Calculated properties

Task: estimate the PBEsol result for TiAgZnGa (space group Pmmm).
Answer: ΔE_f -0.23 eV/atom

Q: What does LDA give for AlGaP2Te6Se2 (space group P1) (remark: doubtful: it includes the strain energy of another functional's geometry)?
A: The excess enthalpy over a mechanical mixture of P1 AlPTe3Se and P1 GaPTe3Se is 0.047 meV per atom.

Task: estimate the PBEsol result for In4Ga2As3Sb3 (space group P3m1).
Answer: V/N 29.5 Å3/atom

Q: What does PBEsol give for KNa2SbSe3S (space group Cm)?
A: The density ρ is 3.667 g cm⁻³, the mean nearest-neighbour distance is 2.626 Å, the unit-cell parameter a is 8.030 Å, the cell parameter along the b axis is 10.87 Å, the unit-cell edge length c is 6.341 Å and the conventional unit cell angle β is 128.9 °.

Q: What does PBEsol give for BaCaAg2As2 (space group P-3m1) (+2% biaxial strain in the (11-20) plane) (remark: doubtful: differences from other cells or methods may come from unequal k-meshes, smearings or other settings; without LO-TO splitting)?
A: The highest phonon wavenumber at q = 0 (without LO–TO splitting) is 191 cm⁻¹.

Q: What does PBEsol give for CuGaSTe (space group I212121)?
A: The bulk modulus B is 68 GPa.

Q: What does PBEsol give for La2NiPtSi2 (space group Pc)?
A: The ΔE_f is -0.94 eV/atom.

Task: estimate the SevenNet-0 (machine-learned potential) result for Ge3Si2C (space group P3m1) ((10-10) biaxial strain, ε_∥ = +1%, ε_⊥ = 0) (remark: without LO-TO splitting).
Answer: highest phonon wavenumber at q = 0 (without LO–TO splitting) 665 cm⁻¹

Task: estimate the B3LYP result for bismuth selenobromide (space group P21/m).
Answer: computed E_g^dir 2.671 eV
Experiment gives BiSeBr (Pnma) a smallest direct gap of 1.54 eV (film, room-temperature photoluminescence peak).

Task: estimate the r2SCAN result for TaNiCo4 (space group F-43m).
Answer: density ρ 11.05 g cm⁻³, mean nearest-neighbour distance 2.462 Å, unit-cell parameter a 6.587 Å and ⟨d⟩ from the Ta site to its 16 NNs 2.761 Å

Task: estimate the HSE06 result for LiSbAs2 (space group I-42d).
Answer: computed bandgap energy 1.28 eV

Q: What does r2SCAN give for HfNiP (space group P-6m2)?
A: The ρλ perpendicular to the c-axis is 12.14 10⁻¹⁶ Ω m² and the ρ × λ parallel to the c axis is 9.734 10⁻¹⁶ Ω m².